Task: estimate the r²SCAN+SOC result for ordered Hf₀.₅Zr₀.₅S₁.₅Te₀.₅ in Cm, #8 (-1.5% (100) biaxial strain).
Answer: computed E_gap 0.0 eV

Q: What does r²SCAN give for NiInSn in I4/mmm (on the lattice of NiAuSn)?
A: The computed E_gap is 0.0 eV.

Task: estimate the GGA-PBEsol result for BaEu₄Cd in P4/mmm, #123.
Answer: computed E_gap 0.0 eV

Task: estimate the optB86b-vdW result for CeCo2P2 in I4/mmm.
Answer: computed E_gap 0.0 eV

Task: estimate the r²SCAN+rVV10 result for Mo₃S₃Se₂Te in P3m1, #156 (uniaxial strain ε = +0.8% along [11̄00]).
Answer: computed E_gap 0.0 eV

Q: What does r²SCANh give for ordered AlAs₀.₄Sb₀.₆ in I4̄m2, #119 (+2% equibiaxial strain in (001), other strain components zero)?
A: The computed E_gap is 1.5 eV.

Q: What does HSE give for NiPtBr₆ in R3̄, #148 (remark: not the ground state)?
A: The computed E_gap is 1.7 eV.

Q: What does LAK give for PbTiF₆ in Fm3̄m, #225 (uniaxial strain ε = -1.5% along [001])?
A: The computed E_gap is 4.3 eV.

Task: estimate the HSE result for SrO₂ in Cmcm, #63 (uniaxial strain ε = -3% along [100]).
Answer: computed E_gap 4.5 eV

Task: estimate the r²SCAN+D3(BJ) result for Nb₂O₅ in C2/m, #12.
Answer: computed E_gap 2.9 eV
Measurements on Nb2O5 (amorphous) find a band gap of 3.4 eV.

Q: What does AM05 give for NiAuSn₄ in P4/mmm, #123?
A: The computed E_gap is 0.0 eV.

Task: estimate the DD-r²SCANH result for Au3TaSSe3 in R3m.
Answer: computed E_gap 1.4 eV

Q: What does HSE06+D3(BJ) give for ZrVS₄ in Cm, #8 (constrained to the ZrMoS₄ lattice)?
A: The computed E_gap is 0.0 eV.

Q: What does DD-r²SCANH give for MgCd5Te6 in C222 (+3% shear strain between [010] and [001])?
A: The computed E_gap is 2.1 eV.

Task: estimate the GGA-PBEsol result for NbZn₂Ga in P4/mmm, #123 (uniaxial strain ε = -2.25% along [100]).
Answer: computed E_gap 0.0 eV

Q: What does evGW@r²SCAN give for SrSnSe₂ in R3̄m, #166?
A: The computed E_gap is 1.7 eV.

Q: What does GW (G0W0 from HSE06) give for CdSnZn2Te4 in I-4?
A: The computed E_gap is 1.2 eV.

Task: estimate the HSE12s result for Zr₂V₃Cr in R3̄m, #166.
Answer: computed E_gap 0.0 eV

Task: estimate the HSE result for PdF2-type MgF₂.
Answer: computed E_gap 9.4 eV
Experimentally, MgF2 (P42/mnm) has a band gap of 12.4 eV (reflectance).

Q: What does vdW-DF2 give for 1T-PdS₂?
A: The computed E_gap is 0.0 eV.
In experiments on PdS2 (Pbca), the band gap is 0.7 eV.

Q: What does LDA give for In4AuCu in I422?
A: The computed E_gap is 0.0 eV.

Task: estimate the r²SCAN+D3(BJ)+SOC result for AgCNS in Pnnm, #58 (+0.75% (001) biaxial strain).
Answer: computed E_gap 2.8 eV
In the lab, AgCNS (C2/c) shows a band gap of 3.4 eV (powder, nanostructure, diffuse reflectance).

Task: estimate the r²SCAN+SOC result for Pd₉Mg₂Zn in P3̄m1, #164.
Answer: computed E_gap 0.0 eV

Q: What does HISS give for ordered Zn₂Si₀.₅Ge₀.₅O₄ in F4̄3m, #216?
A: The computed E_gap is 5.1 eV.